Compound, Symmetry, Theory, Remark, Result, measured
trigonal lithium hexafluorozirconate, -, r²SCAN0, -, unit-cell parameter a 4.919 angstrom; c-axis length 4.617 angstrom, "a = 4.98, c = 4.66 Å"
Li₂WO₃(TeO₃), "P2₁/c, No. 14", vdW-DF2, -, ΔHf -2.2 eV atom⁻¹, -
ytterbium arsenide, "Fm3̄m, No. 225", revPBE+D3, -, V/N 23 Å3/atom, volume = 23.12 Å³/atom (diffraction)
hcp thulium, -, GGA-PBEsol, 4f moments left out, net magnetic moment μ 0.0 μ_B/atom, saturation moment per atom = 7.14 μB (extrapolated to 0 K)
CeMoO₄Cl, "Pc, No. 7", RPBE, -, ΔHf -2.4 eV atom⁻¹, -
Rh₂TiSn, "I4/mmm, No. 139", r²SCAN, -, ΔHf -0.8 eV atom⁻¹, -
CaTi2O4-type magnesium chromite, -, vdW-DF-cx, in its own antiferromagnetic order, net magnetic moment μ 0.0 μ_B/atom, -
CdI2-type vanadium(II) chloride, -, BLYP, it relaxed far from the starting structure, V spin moment 2.42 μB, -
CaZn₂, "Imma, No. 74", r²SCAN+D3, -, elastic constant C33 78.0 GPa; elastic constant C44 25.1 GPa; elastic constant C66 19.3 GPa, -
cubic calcium fluoride, -, SCAN, -, elastic constant C33 176 GPa; elastic constant C44 35.8 GPa; elastic constant C66 35.8 GPa, "C44 = 34.49 GPa (single crystal, 220 K), C66 = 33.8 GPa (fluorite, single crystal)"
Cs2In2(Te4O10)(TeO3)2, P-1, revPBE, -, ΔHf -1.1 eV atom⁻¹, -
chalcopyrite cadmium germanium phosphide, -, r²SCANh, -, ΔHf -0.2 eV atom⁻¹, formation enthalpy = -97.2 kJ/mol